Benchmark for MnCO3 (R-3c)

Lattice thermal conductivity at 300 K
- calculated, Boltzmann equation in PET-OMat, on a structure that the potential relaxed and DFT didn't, by the Boltzmann equation in a learned potential: 5.84 W/(m K)
- experiment: 3.85 W/(m K) (thermal conductivity, polycrystal, 97% dense, 304 K, measured on a machined disk)